orthorhombic CrS₂BiO₈ (Aem2) by r2SCAN meta-GGA -> highest spin magnetic moment among all atomic sites 1.180 μB
tetragonal Pb₂HfTaO₆ (P4/mmm) by WC -> theoretical band gap 0.00 eV
orthorhombic Li₂GeO₃ (Cmc2₁) by PBE+D3(BJ) -> atomic volume 10.6 Å³/atom [measured: volume 10.66 Å³/atom (diffraction)]
orthorhombic Pb₂ZrTiO₆ (Amm2) by GGA-PBEsol -> electron effective mass 0.85 m_0
orthorhombic ReCrO₄ (Immm), +2.25% strain applied along the [001] axis by GGA-PBE -> atomic volume 10.7 Å³/atom [measured: unstrained ReCrO4 (C2/m): volume 10.23 Å³/atom (diffraction)]
orthorhombic PdPtS₂ (Pmmm), Pmmm configuration, 33% heteroatomic pairs by GGA-PBE -> crystal density 7.919 g/cm^3, average nearest-neighbor distance ⟨dNN⟩ 2.337 angstrom, lattice constant a 3.534 angstrom, cell parameter along the b axis 6.132 angstrom, c lattice constant 10.61 angstrom
SrCaPd4As4 (C2/m) by GGA-PBE -> ΔHf -0.76 eV per atom
tetragonal CoZrP₂ (P4/nmm), +3% strain applied along the [001] axis by GGA-PBE -> electronic density of states near the Fermi level (within about 0.2 eV) 0.597 states/eV per atom, E_strained − E_unstrained 8.140 meV/atom, uniaxial stress (+ tensile, − compressive) 6.128 GPa
tetragonal ZrTi₃O₈ (P4̄m2) by GGA-PBE (remark: doubtful) -> harmonic mean of the directional hole effective masses 2.635 m_0
hexagonal YCr₆Ge₆ (P6/mmm), +1% strain along the [0001] axis, no transverse cell relaxation by GGA-PBEsol -> average nearest-neighbor distance ⟨dNN⟩ 2.558 angstrom, shortest bond length from Ge to its first coordination sphere 2.533 angstrom, distance from Ge to its farthest first-shell neighbor 3.179 angstrom
tetragonal Fe₄Co₅Ni (P4/mmm), +3% strain along the [100] axis, no transverse cell relaxation by r2SCAN meta-GGA -> electronic density of states near the Fermi level (within about 0.2 eV) 0.520 states/eV per atom, spin polarization P close to the Fermi level -46.09 %, highest spin magnetic moment among all atomic sites 3.028 μB, E_strained − E_unstrained 8.435 meV/atom, uniaxial stress (+ tensile, − compressive) 7.753 GPa
cubic InB₃P₄ (P4̄3m) by GGA-PBEsol -> crystal density 3.852 g/cm^3, average nearest-neighbor distance ⟨dNN⟩ 2.089 angstrom, lattice constant a 4.889 angstrom, mean bond length between the B site and its 4 nearest neighbours 2.053 angstrom